PBEsol predicts that a (101̄0)-oriented film of MoP (about 8 Å thick, with As for the outermost P) has a work function of 4.72 eV.

LDA gives a (001)-oriented film of Si (about 10 Å thick, with In for the outermost Si) a work function of 4.17 eV.

vdW-DF gives the (100) surface of SrCu2Sb2 in P4/nmm (6.9 Å film) a work function of 4.00 eV.

PBEsol predicts that a (0001)-oriented film of Ir₂Ni (about 13 Å thick ({111} on the underlying cubic axes), with Pd for the outermost Ir) has a work function of 5.15 eV.

PBEsol predicts that the (11-20) surface of ZrMoN2 in P-6m2 (4.5 Å film) has a work function of 3.56 eV.

PBE gives the (111) surface plane of Pt (9.2 Å film) a work function of 5.67 eV. In the lab, it shows a work function of 5.7 eV ((111) face, experimental).

PBE predicts that the (100) surface plane of Rb₃PtO₂ in P4₂/mnm (9.7 Å film) has a work function of 2.15 eV.

PBE predicts that the (101̄0) surface plane of MgYTl in P6̄2m (19.6 Å film) has a work function of 3.42 eV.

WC predicts that the (0001) surface plane of karelianite (V₂O₃) (4.8 Å film) has a work function of 2.74 eV. As measured, V2O3 (R-3c) has a work function of 4.9 eV (photoemission spectroscopy).

PBEsol predicts that the (010) surface plane of Ni₂GeSi in P2₁/m (6.9 Å film) has a work function of 4.72 eV.

vdW-DF-cx predicts that the (110) surface plane of InCo in Pm3̄m (8.7 Å film) has a work function of 4.46 eV.

LDA gives the (001) surface plane of MnP-type PtGe (12.1 Å film) a work function of 4.84 eV.

rev-vdW-DF2 predicts that the (100) surface of LaCu2Ge2 in I4/mmm (8.5 Å film) has a work function of 4.02 eV.

PBE+U predicts that the (112̄0) surface plane of Ti₂CO in R3̄m (9.0 Å film) has a work function of 3.20 eV.

PBEsol gives the (111) surface plane of Pd (13.4 Å film) a work function of 5.37 eV. In experiments on it, the work function is 5.55 eV ((111) face).

WC predicts that the (001) surface plane of Ti₃CN₂ in Immm (4.5 Å film) has a work function of 2.87 eV.

PBEsol predicts that the (101̄0) surface plane of MnSb in P6₃/mmc (6.9 Å film) has a work function of 4.72 eV.

LDA gives the (110) surface plane of CsCl-type RuSi (8.2 Å film) a work function of 5.19 eV.

LDA gives a 2D sheet of YBiSSe₂ in R3m (3 layers) (remark: doubtful) a work function of 4.13 eV.

r2SCAN+rVV10 predicts that a (001)-oriented film of SnSe (about 12 Å thick, with Te for the outermost Se) (remark: doubtful) has a work function of 3.75 eV.

RPBE predicts that the (101̄0) surface plane of HfTiN₂ in P3̄m1 (10.5 Å film) has a work function of 3.54 eV.

PBEsol predicts that the (112̄0) surface plane of AlB2-type CrB₂ in P6/mmm (5.9 Å film) has a work function of 5.62 eV. Experimentally, CrB2 (P6/mmm) has a work function of 3.2 eV (298 K).

LDA predicts that the (112̄0) surface plane of TiWN in P3m1 (4.5 Å film) has a work function of 3.17 eV.

PBE+D3(BJ) gives the (101) surface plane of CuO in P4₂/mmc (10.2 Å film) a work function of 5.39 eV. Experiment gives CuO (C2/c) a work function of 5.34 eV (photoemission).

PBEsol gives the (11-20) surface of AgInTe2 in R-3m (8.4 Å film) a work function of 4.79 eV.

PBEsol gives the (112̄0) surface plane of LaTiAl₄ in P6/mmm (6.7 Å film) a work function of 3.95 eV.

r2SCAN predicts that the (101̄0) surface plane of YAuSn in P6₃mc (16.3 Å film) has a work function of 4.58 eV.

vdW-DF2 gives a 2D sheet of AlPS₃ a work function of 5.26 eV.

PBEsol predicts that the (001) surface plane of Ir (9.6 Å film) has a work function of 5.69 eV. Experimentally, the (001) surface of Ir (Fm-3m) has a work function of 5.67 eV (fcc, single crystal, (001) face).

LDA gives a 2D sheet of HfZrSe₂Te₂ in Cm (2 layers) (remark: doubtful) a work function of 5.19 eV.

PBE predicts that the (101̄0) surface plane of 1T-NiTe₂ in P3̄m1 (6.7 Å film) has a work function of 4.94 eV. As measured, NiTe2 (P-3m1) has a work function of 4.5 eV (single crystal, (0001) face, 300 K, low-energy cutoff in two-photon photoemission).

LDA gives the (101̄0) surface plane of BaTl₂ in P6₃/mmc (9.1 Å film) a work function of 3.91 eV.